DFT results

Measurements on unstrained CaO (Fm-3m) find a band gap of 7.0 eV. calcia (P6₃/mmc, No. 194) ((0001) in-plane biaxial strain of -0.75%) was studied in HISS, where its theoretical VBM–CBM gap equals 5.71 eV. Mn5Ga (Cmmm) was studied in optB88-vdW (remark: doubtful: it includes the strain energy of another functional's geometry), where its ΔH_f equals -0.04 eV atom⁻¹. Within BLYP, CaSb (P6₃/mmc, No. 194) is found to have a volume of 34.6 Å³/atom. InAlPSb (Cm, No. 8) was studied in DFT (PBEsol), where its bulk modulus B_0 equals 60 GPa. Pd₃In₂ (I4/mmm, No. 139) was studied in hybrid DFT (HSE06), where its N(E) within ~0.2 eV of E_F equals 0.280 states/eV per atom. Cu₂PbTe₃ (Cm, No. 8) was studied in PET-OMat-S (machine-learned potential), where its volume equals 30.3 Å³/atom. Ti₆Al₂InN₃ (C2/m, No. 12) was studied in SG4, where its N(E) within ~0.4 eV of E_F equals 0.505 states/eV per atom and its excess enthalpy over a mechanical mixture of R3̄m Ti₂InN and R3̄m Ti₂AlN equals 2.921 meV atom⁻¹. Within DFT (PBEsol), Mn₂Ge (P6₃/mmc, No. 194) (shear strain of +1.5% between the [0001] and [112̄0] directions) (remark: without LO-TO splitting) is found to have a maximum zone-center phonon frequency (no LO-TO splitting) of 306 cm⁻¹. Within MN12-SX, TaMoAuPt (Pmmm, No. 47) is found to have a theoretical VBM–CBM gap of 0.00 eV. Within SCAN+rVV10, Hf₃Te₂ (I4/mmm, No. 139) is found to have a N(E) within ~0.2 eV of E_F of 0.478 states/eV per atom. Within hybrid DFT (HSE06), La₂InGaO₆ (R3̄, No. 148) (remark: without LO-TO splitting) is found to have a maximum zone-center phonon frequency (no LO-TO splitting) of 686 cm⁻¹. Within DFT (r2SCAN), BaLaCuS₄ (I4mm, No. 107) is found to have a density of 4.929 g/cm^3, a ⟨d_NN⟩ of 2.638 Å, a cell parameter a of 4.322 Å, a c of 16.88 Å and a mean distance between the S site and its first-shell neighbors of 2.528 Å. Within PET-OMAD-S (machine-learned potential), Hf₂Ti₂O (P4/mmm, No. 123) is found to have a volume of 15.6 Å³/atom. When SnO2 (rutile (cassiterite), P42/mnm) at ambient pressure is measured, the highest zone-centre phonon is 773 cm⁻¹ (Raman). Within DFT (PBEsol), rutile tin(IV) oxide (P4₂/mnm, No. 136) (at 4.5 GPa) (remark: without LO-TO splitting) is found to have a maximum zone-center phonon frequency (no LO-TO splitting) of 761 cm⁻¹. Within DFT (r2SCAN), In₂AsN (P4/mmm, No. 123) (at 6 GPa) is found to have a N(E) within ~0.2 eV of E_F of 0.374 states/eV per atom and a mean Fermi velocity ⟨v_F⟩ of 5.329 10⁵ m/s. Experimentally, InNbO4 (P2/c) has a volume of 11.96 Å³/atom (diffraction). Within DFT (PBEsol), InNbO4 (C2/m) is found to have a volume of 14.2 Å³/atom. Within r2SCAN+D3(BJ), orthorhombic magnesium silicon nitride (+1.2% [100] uniaxial strain) is found to have an average high-frequency dielectric constant of 4.078 and a n_avg (long-wavelength limit, mean over directions) of 2.019. Ca₂SrCl₆ (P6̄2m, No. 189) (keeping the Ca₂SrBr₆ lattice) was studied in MACE-MPA-0+D3(BJ) (machine-learned potential), where its lowest optical-branch frequency at the BZ center (negative for an imaginary mode) equals -104.6 cm⁻¹. Within r2SCAN+rVV10, WHf₃Te₈ (P6̄m2, No. 187) is found to have a ΔH_f of -0.60 eV atom⁻¹. Within DFT (LDA), PtIr₂ (P3̄m1, No. 164) is found to have a N(E) within ~0.2 eV of E_F of 1.107 states/eV per atom and a mean Fermi velocity ⟨v_F⟩ of 5.083 10⁵ m/s. WCuNi₂ (I4̄m2, No. 119) was studied in WC (remark: doubtful: it includes the strain energy of another functional's geometry), where its ΔH_f equals 0.13 eV atom⁻¹. Within rev-vdW-DF2, CsAuZnTe₂ (Cmme, No. 67) is found to have a volume of 34.9 Å³/atom. Within DFT (r2SCAN), Nb₂WRuC₄ (P3m1, No. 156) is found to have a density of 9.959 g/cm^3, a ⟨d_NN⟩ of 2.175 Å, a cell parameter a of 2.966 Å, a c of 11.35 Å and a ⟨d⟩ from the Ru site to its 6 NNs of 2.182 Å. AlInNb₂O₈ (Cm, No. 8) was studied in hybrid DFT (HSE06), where its theoretical VBM–CBM gap equals 4.81 eV. La₂In₂TeSe₃ (Pm, No. 6) was studied in optPBE-vdW, where its lowest optical-branch frequency at the BZ center (negative for an imaginary mode) equals 31.69 cm⁻¹. Ti₄TaCo₃ (P4/mmm, No. 123) was studied in r2SCAN+rVV10 (remark: doubtful: a missing or small moment may come from starting with too little spin, or none), where its ΔH_f equals -0.21 eV atom⁻¹. Within PET-OMat-S (machine-learned potential), Pt₂AgGa₂ (P3̄m1, No. 164) (remark: without LO-TO splitting) is found to have a maximum zone-center phonon frequency (no LO-TO splitting) of 192 cm⁻¹. SrPdAs (P6₃/mmc, No. 194) (keeping the SrPdP lattice) was studied in PET-OMAD-S (machine-learned potential), where its lowest optical-branch frequency at the BZ center (negative for an imaginary mode) equals 38.02 cm⁻¹. Within MEAM (force field), MnNi₄ (Immm, No. 71) is found to have a bulk modulus B_0 of 179 GPa. Within DFT (r2SCAN), Ta₂MoSi (P4₂/mmc, No. 131) is found to have a room-temperature resistivity of 50.3 micro-ohm cm. Within rVV10, CuC₂NH₂Br (P1̄, No. 2) ((010) in-plane biaxial strain of +2.4%) is found to have a lowest optical-branch frequency at the BZ center (negative for an imaginary mode) of 30.27 cm⁻¹. Within PET-OMat-S (machine-learned potential), Au₄AgSn₃ (Pmm2, No. 25) (-1% [001] uniaxial strain) is found to have a lowest optical-branch frequency at the BZ center (negative for an imaginary mode) of 27.20 cm⁻¹.